{"compound": "triclinic Pt2HfSe4Te2", "space_group": "P1", "method": "r2SCAN+D3(BJ)", "remark": "doubtful: so small a gap may close between the k-points", "calculated E_gap [eV]": 0.02}
{"compound": "KScSe2", "space_group": "R-3m", "system": "(11-20) surface, 7.9 Å film", "method": "HISS", "calculated E_gap [eV]": 3.20}
{"compound": "tetragonal Mg2SeTe", "space_group": "I-42d", "system": "(1 1 0) facet, t_film = 13.1 Å", "method": "r²SCAN", "calculated E_gap [eV]": 3.13}
{"compound": "rhombohedral Pt2PdSb2", "space_group": "R-3m", "method": "r2SCAN+SOC", "calculated E_gap [eV]": 0.00}
{"compound": "D019 Ir3W", "system": "(10-10) facet, t_film = 9.5 Å", "method": "HSE06", "calculated E_gap [eV]": 0.00}
{"compound": "tetragonal ZnNi5Sc4", "space_group": "P4/mmm", "system": "(1 1 0) facet, t_film = 6.6 Å", "method": "HSE06", "calculated E_gap [eV]": 0.00}
{"compound": "Pt3CuAl2", "space_group": "P4/mmm", "method": "HSE06", "calculated E_gap [eV]": 0.00}
{"compound": "hexagonal Cu2Mg", "space_group": "P63/mmc", "method": "HISS", "calculated E_gap [eV]": 0.00, "observed": "Cu2Mg (Fd-3m): band gap 0 eV (a metal, no gap)"}
{"compound": "monoclinic AuBO2", "space_group": "C2/c", "method": "r2SCAN+D3(BJ)", "calculated E_gap [eV]": 1.83}
{"compound": "trigonal Sn2Ni2ScLa", "space_group": "P-3m1", "system": "(10-10) facet, t_film = 15.3 Å", "method": "r²SCAN", "calculated E_gap [eV]": 0.00}
{"compound": "hexagonal SnPd2Ca", "space_group": "P63/mmc", "system": "(10-10) facet, t_film = 7.9 Å", "method": "HSE06", "calculated E_gap [eV]": 0.00}
{"compound": "tetragonal Pd4Sr2P3", "space_group": "I-4m2", "system": "(1 0 0) facet, t_film = 8.4 Å", "method": "HSE06", "calculated E_gap [eV]": 0.00}
{"compound": "trigonal WTaN", "space_group": "P3m1", "system": "(11-20) facet, t_film = 4.6 Å", "method": "PBEsol", "calculated E_gap [eV]": 0.00}
{"compound": "rhombohedral SnGeSeTe", "space_group": "R3m", "method": "LDA", "calculated E_gap [eV]": 0.24}
{"compound": "orthorhombic At (astatine)", "space_group": "Cmce", "system": "two-dimensional (2D) nanosheet, layer number N = 1", "method": "HSE06+D3", "calculated E_gap [eV]": 1.42}
{"compound": "monoclinic Pd2Cs4Te3Se", "space_group": "Pm", "method": "HSE06", "calculated E_gap [eV]": 1.81}
{"compound": "Bi5Sb7", "system": "(010)-cut slab, thickness ≈ 13 Å, indexed as {11-20} in the underlying hexagonal cell", "method": "r²SCAN", "calculated E_gap [eV]": 0.33}
{"compound": "hexagonal V6HfGe6", "space_group": "P6/mmm", "system": "(10-11) facet, t_film = 11.7 Å", "method": "HISS", "calculated E_gap [eV]": 0.00}
{"compound": "LiBa2CuP2", "space_group": "P-6m2", "system": "(11-20) surface, 10.7 Å film", "method": "PBEsol", "calculated E_gap [eV]": 0.66}
{"compound": "trigonal Ga2SrSi2", "space_group": "P-3m1", "method": "HSE06", "calculated E_gap [eV]": 0.00}
{"compound": "cubic FeCo", "space_group": "Pm-3m", "method": "HSE12s", "calculated E_gap [eV]": 0.00, "observed": "FeCo (phase not stated): band gap 0 eV (metallic, no gap)"}
{"compound": "PtSc", "system": "(110)-cut slab, thickness of about 14 Å, with substitution of the outermost Pt by Ir", "method": "HSE06", "calculated E_gap [eV]": 0.00}
{"compound": "tetragonal ZnAu3Y4", "space_group": "P4/mmm", "system": "(1 1 0) facet, t_film = 5.0 Å", "method": "vdW-DF-cx", "calculated E_gap [eV]": 0.00}
{"compound": "Zr2N2O", "space_group": "I4/mmm", "system": "(101) surface, 3.8 Å film", "method": "HSE06", "calculated E_gap [eV]": 4.08}
{"compound": "tetragonal BeSr3N2O", "space_group": "P4/mmm", "system": "(1 1 0) facet, t_film = 5.3 Å", "method": "HSE06", "calculated E_gap [eV]": 1.61}
{"compound": "rocksalt chromium nitride", "space_group": "Fm-3m", "system": "(0 0 1) facet, t_film = 18.2 Å", "method": "HSE06", "remark": "not the ground state", "calculated E_gap [eV]": 0.00}
{"compound": "monoclinic InAgS2O8", "space_group": "C2/m", "method": "HSE06", "calculated E_gap [eV]": 4.48}
{"compound": "CdSn3Te4", "space_group": "P4/mmm", "system": "(110) surface, 6.2 Å film", "method": "HISS", "remark": "doubtful", "calculated E_gap [eV]": 0.51, "observed": "CdSn3Te4 (rock salt, Fm-3m): optical gap 0.8 eV (film, direct, optical transmittance)"}
{"compound": "RbLiZnSe2", "space_group": "I-4m2", "method": "LDA (VWN)", "calculated E_gap [eV]": 1.73}
{"compound": "CuRuCaSi2", "system": "(100)-cut slab, thickness of about 8 Å, with substitution of the outermost Ca by Sr", "method": "MGGAC", "calculated E_gap [eV]": 0.00}
{"compound": "trigonal Zr3Sc2N4", "space_group": "P-3m1", "method": "HSE06", "calculated E_gap [eV]": 0.00}
{"compound": "monoclinic W4Ti3HfAs8", "space_group": "Cm", "method": "PBEsol", "calculated E_gap [eV]": 0.00}